Simulation summary

Compound & Space group & Functional & Remark & Result & expt. \\
\hline
Y2SiGeO7 & Cm, monoclinic & MACE-MPA-0+D3(BJ) (machine-learned potential) & - & G_VRH 49.51 GPa; Young's modulus (Voigt–Reuss–Hill average) 131.6 GPa; highest Γ-point phonon frequency of the simulation cell 968.6 cm⁻¹; ν (Hill average) 0.329; longitudinal sound speed in the polycrystalline material 6.725 km/s; transverse sound velocity vt of the polycrystalline aggregate 3.396 km/s & - \\
ordered Sn0.2Si0.1Ge0.7 & Cm, monoclinic & MACE-MPA-0 (machine-learned potential) & - & G_VRH 29.22 GPa; Young's modulus (Voigt–Reuss–Hill average) 75.87 GPa; highest Γ-point phonon frequency of the simulation cell 323.2 cm⁻¹; ΔH_mix relative to SnGe4 (C2/m) and SnSi4 (C2/m) 4.787 meV/atom; ν (Hill average) 0.298; empirically estimated Vickers hardness 4.413 GPa & - \\
AlCuAg2 & Cm, monoclinic & PET-OMat-S (machine-learned potential) & - & G_VRH 31.95 GPa; Young's modulus (Voigt–Reuss–Hill average) 86.87 GPa; ν (Hill average) 0.359; longitudinal sound speed in the polycrystalline material 4.218 km/s; transverse sound velocity vt of the polycrystalline aggregate 1.976 km/s; Debye temperature (elastic) 265.4 K & - \\
LiNbO3-type magnesium metasilicate & - & rigid-ion Morse (force field) & - & G_VRH 93.34 GPa; Young's modulus (Voigt–Reuss–Hill average) 243.6 GPa; elastic stiffness coefficient c11 423.3 GPa; elastic stiffness coefficient c12 174.7 GPa; elastic stiffness coefficient c13 97.70 GPa; elastic stiffness coefficient c33 324.2 GPa & MgSiO3 (bridgmanite, Pnma): shear modulus = 184.2 GPa; MgSiO3 (phase not stated): Young's modulus = 90 GPa (ceramic) \\
Ni3FeB4 & Amm2, orthorhombic & SevenNet-l3i5 (machine-learned potential) & doubtful: it relaxed to a cell whose proportions differ from the given one's by over 8% & G_VRH 76.44 GPa; Young's modulus (Voigt–Reuss–Hill average) 208.7 GPa & - \\
ordered Al0.2Ga0.8As0.2Sb0.8 & Cm, monoclinic & PET-OMAD-S (machine-learned potential) & - & G_VRH 29.23 GPa; Young's modulus (Voigt–Reuss–Hill average) 73.59 GPa; highest Γ-point phonon frequency of the simulation cell 326.0 cm⁻¹; ΔH_mix relative to Ga5AsSb4 (Cm) and Al5AsSb4 (Cm) 7.088 meV/atom; ν (Hill average) 0.259; empirically estimated Vickers hardness 4.414 GPa & - \\
Ag3CuSO & R3m, rhombohedral & MACE-MPA-0 (machine-learned potential) & - & G_VRH 5.20 GPa; Young's modulus (Voigt–Reuss–Hill average) 15.17 GPa; highest Γ-point phonon frequency of the simulation cell 546.8 cm⁻¹; ΔH_mix relative to Ag4SO (P-43m) and Cu4SO (P-43m) -10.39 meV/atom; ν (Hill average) 0.458; longitudinal sound speed in the polycrystalline material 3.414 km/s & - \\
zinc-blende mercuric selenide & - & PBE & doubtful & G_VRH 11.55 GPa; Young's modulus (Voigt–Reuss–Hill average) 31.74 GPa; elastic stiffness coefficient c11 49.15 GPa; elastic stiffness coefficient c12 38.08 GPa; elastic stiffness coefficient c44 18.82 GPa; ν (Hill average) 0.373 & shear modulus = 14.8 GPa (isotropic average of measured elastic constants), C11 = 69 GPa (0 K, 10 MHz ultrasonic pulse-echo), C12 = 44 GPa (cubic), C44 = 22 GPa (single crystal, 298 K), Poisson's ratio = 0.361 (isotropic average of measured elastic constants) \\